Calculated properties

MoSi2-type Hf2Cu [I4/mmm] was studied in r²SCAN (remark: without LO-TO splitting), where its highest-frequency Γ mode without LO–TO splitting equals 163 cm⁻¹.
Within GGA-PBEsol, trigonal GaN2Y [P3m1] (keeping the InGaN2 lattice) is found to have a mean NN distance of 1.989 Å and an average of the 4 shortest interatomic distances from the Y site of 2.147 Å.
orthorhombic Cs2S3 [Cmc21] was studied in LDA, where its hole eff. mass (directional harmonic avg.) equals 2.406 mₑ.
orthorhombic AsIn5NP3 [Imm2] was studied in PET-OMat-S (machine-learned potential), where its K0 equals 63 GPa.
Measurements on AlAs (zincblende, F-43m) find a bulk modulus of 77 GPa. WZ AlAs was studied in SevenNet-l3i5+D3(BJ) (machine-learned potential), where its K0 equals 73 GPa.
triclinic ordered Hf0.75Zr0.25O2 [P1] (+0.75% biaxial strain parallel to (001)) was studied in MACE-MPA-0 (machine-learned potential), where its volume per atom equals 11.5 Å³ per atom.
rhombohedral LaO6Sc2Y [R32] (8 GPa) was studied in r²SCAN, where its hole eff. mass (directional harmonic avg.) equals 0.829 mₑ.
Hf2ZrNbO8 [Amm2] was studied in GGA-PBEsol, where its lattice constant a equals 3.556 Å, its unit-cell edge length b equals 7.112 Å, its unit-cell parameter c equals 10.21 Å, its volumetric mass density equals 8.609 g cm⁻³, its mean NN distance equals 2.051 Å and its distance from niobium to the closest atom in its first coordination shell equals 2.019 Å.
Within HSE06@PBE, tetragonal CO2 [P42/mnm] (9 GPa) is found to have a computed minimum direct band gap of 3.120 eV.
In2AlGaS6 [P-6m2] was studied in SevenNet-0 (machine-learned potential), where its C44 equals 30.45 GPa, its Poisson's ratio (Hill) equals 0.375, its isotropic aggregate VP equals 4.948 km/s, its S-wave velocity of the polycrystalline material equals 2.216 km/s and its θD from the mean sound velocity equals 267.3 K.
Measurements on unstrained O2Si (P6222) find a volume of 13.23 Å³/atom (diffraction). Within WC, high quartz (O2Si) (under uniaxial strain of -0.5% in the [0001] direction) is found to have a volume per atom of 13.7 Å³ per atom.
rhombohedral ordered CdGa0.5In1.5O4 [R-3m] was studied in GGA-PBEsol (remark: doubtful), where its hole eff. mass (directional harmonic avg.) equals 1.499 mₑ.